DFT results

- RuBr3F in P2/c, 99Ru Mössbauer spectrum: r²SCAN+rVV10 isomer shift against Ru metal (Ru) -0.57 mm/s, quadrupole coupling (Ru) -1.09 mm/s, field gradient Vzz (Ru) -14.1 ×10²¹ V/m², field gradient's asymmetry (Ru) 0.02
- TiCoIn intermetallic in No. 63: r2SCAN meta-GGA colour CIELAB (L*) 82, colour CIELAB (a*) -1, colour CIELAB (b*) -2, colour CIELAB (C*) 2
- HgS (mercury sulfide) in No. 223: r²SCAN with spin–orbit coupling valence split off energy 0.027 eV, valence spin splitting 0.00 meV, valence spin splitting coefficient α 0.00 eV Å, conduction spin splitting 0.00 meV, conduction spin splitting coefficient α 0.00 eV Å
- SrGe₂B₂O₈ in No. 62: r2SCAN meta-GGA calculated band gap 4.69 eV
- Sr₂Ag₆Al₃ intermetallic in No. 167: r2SCAN meta-GGA resistivity times mean free path along worst axis 29.7 ×10⁻¹⁶ Ω m²
- VFeGaC (vanadium iron gallium carbide) in No. 164: r2SCAN meta-GGA field gradient Vzz (V) 1.15 ×10²¹ V/m², field gradient's asymmetry (V) 0.04, quadrupole coupling size (V) 1.44 MHz, highest NQR line (V) 0.309 MHz, field gradient Vzz (Fe) -2.90 ×10²¹ V/m², field gradient's asymmetry (Fe) 0.63
- Ba₃PdP (barium palladium phosphide) in No. 14: HSE06 hybrid DFT calculated band gap 0.00 eV
- LiMgN in Pnma: r2SCAN meta-GGA r2SCAN gap without the coupling 2.96 eV; vs lab value: LiMgN (alloy, Fm-3m): band gap = 3.2 eV (photoacoustic spectroscopy)